Simulation summary

We ran GGA-PBEsol on O8 Si1 Ti1 Zr2 [I-4m2] (+2% (001) biaxial strain) and found that its theoretical band gap is 3.49 eV.
When Rb2SiF6 [Fm-3m] (+1% uniaxial strain along [111]) is calculated with vdW-DF, the theoretical band gap is 7.15 eV.
When Mo1 Nb1 S8 Sn2 [Pmm2] (+1.5% (010) biaxial strain) is calculated with PBE+D3(BJ), the theoretical band gap is 0.00 eV.
As measured, ZnF2 (P42/mnm) has a band gap of 7.0 eV. We ran PBE+D3(BJ) on alpha-PbO2-type ZnF₂ and found that its theoretical band gap is 4.01 eV.
We ran GGA-PBE on Ba1 Ca2 Pb1 Se1 [P4/mmm] and found that its theoretical band gap is 0.00 eV.
When Ge1 Si7 [R3m] is calculated with WC, the theoretical band gap is 0.40 eV.
Measurements on Ir1 La1 Si3 (I4mm) find a band gap of 0 eV (a metal, no gap). We ran LAK on Ir1 La1 Si3 [I4mm] and found that its theoretical band gap is 0.00 eV.
In experiments on unstrained O6 Pb1 V2 (Pnma), the band gap is 2.6 eV. When O6 Pb1 V2 [Pnma] (applied [001]–[010] shear of +3.6%) is calculated with HSE, the theoretical band gap is 3.17 eV.
In the lab, unstrained CaF2 (Fm-3m) shows a band gap of 12.2 eV. When fluorite CaF₂ (+1.2% (001) biaxial strain) is calculated with HSE06@PBE, the theoretical band gap is 9.35 eV.
We ran rSCAN on a two-dimensional structure of Mo1 S2 and found that its theoretical band gap is 0.00 eV.
We ran HSE on As2 Cd1 Sr1 Zn1 [P3m1] and found that its theoretical band gap is 0.96 eV.
When Al3 Ga1 S6 [R3] is calculated with WC, the theoretical band gap is 1.80 eV.